When AuInI4 [C2/m] (at 3 GPa) is calculated with PBE+D3(BJ), the calculated band-gap energy is 0.0 eV.
When a free-standing 2D crystal of Br6CrFe is calculated with PBE, the calculated band-gap energy is 0.5 eV.
When TiW2NbS8 [P3m1] (+2% biaxial strain in the (0001) plane, other dimensions held) is calculated with PBE, the calculated band-gap energy is 0.0 eV.
When PbTiO2S [P4/mmm] is calculated with vdW-DF-cx, the calculated band-gap energy is 0.2 eV.
We ran r²SCAN on HfB [Fm-3m] (on the lattice of HfC) and found that its calculated band-gap energy is 0.0 eV. Measurements on unstrained HfB (cubic, Fm-3m) find a band gap of 0 eV (a metal, no gap).
When Cd3ZnS4 [P3m1] (+2.4% biaxial strain in the (0001) plane) is calculated with HSE06@PBE, the calculated band-gap energy is 2.4 eV.
When trigonal Ge6SiSn [P3m1, #156] (uniaxial strain ∥ [0001]: +1.5%) is calculated with LDA, the calculated band-gap energy is 0.0 eV.
We ran PBE on monoclinic Ge3Si7 [Cm, #8] (-2.4% axial strain along [010] at fixed cross-section) and found that its calculated band-gap energy is 0.2 eV. In experiments on Si0.70Ge0.30 (alloy, amorphous), the optical gap is 1.5 eV (film, hydrogenated amorphous alloy).
When β-GaHO2 [Pmn21, #31] (biaxial ε∥ = -1%, (001) plane) is calculated with HSE06@PBE, the calculated band-gap energy is 5.3 eV. In experiments on GaHO2 (α, orthorhombic, Pnma), the optical gap is 5.27 eV (direct allowed, sol-gel film on quartz annealed at 300 C, UV-VIS absorption).
When BaAg2Pb [R-3m] (-3% uniaxial strain along [0001]) is calculated with LDA, the calculated band-gap energy is 0.0 eV.
When MgZnO2 [C2/m] is calculated with HSE06@PBE, the calculated band-gap energy is 4.0 eV. Experiment gives Mg0.5Zn0.5O (alloy) a band gap of 4.5 eV (film).
When rhombohedral FeNi2Pd [R3m, #160] (uniaxial strain ∥ [0001]: -3%) is calculated with r2SCAN+rVV10, the calculated band-gap energy is 0.0 eV.
We ran PBE on SnSiO4 [F-43m] (at 1.5 GPa) and found that its calculated band-gap energy is 3.1 eV.
We ran r²SCAN on tetragonal HfO6Sr2Zr [I4/m, #87] (in the Sr2HfTiO6 lattice) and found that its calculated band-gap energy is 4.7 eV.
We ran HSE06@PBE on CdZnW2O8 [P2] and found that its calculated band-gap energy is 4.7 eV.
When trigonal Al2C2TiW3 [P-3m1, #164] (P-3m1 atomic arrangement with 17% mixed pairs) is calculated with AM05, the calculated band-gap energy is 0.0 eV.
We ran PBE+D3(BJ) on trigonal MoS3SeW [P3m1, #156] and found that its calculated band-gap energy is 0.8 eV.
We ran HSE06@PBE on polar orthorhombic hafnium(IV) oxide [Pca21, #29] (uniaxial strain ∥ [010]: +1.6%) and found that its calculated band-gap energy is 6.3 eV. As measured, unstrained HfO2 (phase not stated) has a band gap of 5.8 eV.
When orthorhombic S4SnV [Cmmm, #65] (under 3 GPa) is calculated with PBE, the calculated band-gap energy is 0.0 eV.
We ran PBE+D3(BJ) on RbLiAu2 [P4/mmm] (at 8 GPa) and found that its calculated band-gap energy is 0.0 eV.
We ran r2SCAN+SOC on B2 ruthenium monoaluminide [Pm-3m, #221] and found that its calculated band-gap energy is 0.0 eV. Experimentally, it has a band gap of 0 eV (metallic, no gap).
We ran GFN1-xTB (tight binding) on Ag5FCl4 [I4/mmm] (+3% biaxial strain in the (100) plane) and found that its calculated band-gap energy is 1.4 eV.
When a free-standing 2D crystal of F6SnZr is calculated with HSE06@PBE, the calculated band-gap energy is 6.5 eV.
We ran HSE06 on trigonal Al2CdO6Sn [P-3m1, #164] and found that its calculated band-gap energy is 0.4 eV.
When cubic BiCoTi [F-43m, #216] is calculated with r2SCANh, the calculated band-gap energy is 1.4 eV.
When PbBi2SnO6 [R3] is calculated with HSE06@PBE, the calculated band-gap energy is 3.2 eV.
When rhombohedral LiNaNb2O6 [R3, #146] (sheared by +1.5% between the [0001] and [11-20] axes) is calculated with PBE0, the calculated band-gap energy is 5.3 eV.
When monoclinic Cd2Mg5O7 [C2/m, #12] is calculated with HSE03, the calculated band-gap energy is 2.9 eV.
We ran GW (G₀W₀@PBE) on rhombohedral AlAsO3 [R3m, #160] and found that its calculated band-gap energy is 5.5 eV.
We ran HSE06 on ε-indium(II) selenide and found that its calculated band-gap energy is 1.0 eV. Measurements on it find a band gap of 1.31 eV (4 K, near-band-edge photoluminescence peak).
When Sc2GaAl2N5 [R-3m] (on the lattice of Sc2InAl2N5) is calculated with r²SCAN, the calculated band-gap energy is 1.1 eV.
We ran HSE06 on Ge2Sc2Te5 [P-3m1] and found that its calculated band-gap energy is 1.0 eV.